Within PBEsol, orthorhombic ScGaNb₂O₈ (space group C222, #21) is found to have a calculated smallest direct gap of 2.068 eV.
Within SCAN, rhombohedral lithium metaantimonate (space group R-3, #148) ((11-20) plane strained biaxially by -1.5%) is found to have a volume of 11 Å³/atom. When unstrained LiSbO3 (Pnna) is measured, the volume is 10.78 Å³/atom (diffraction).
orthorhombic Ga₂AlB₂N₅ (space group Imm2, #44) ((001) plane strained biaxially by -3.6%) was studied in HSE06@PBE, where its calculated band gap equals 3.9 eV.
Within PBEsol, PdAg2ZnAl4 (space group Amm2) (+0.8% biaxial strain in the (010) plane) is found to have a calculated band gap of 0.0 eV.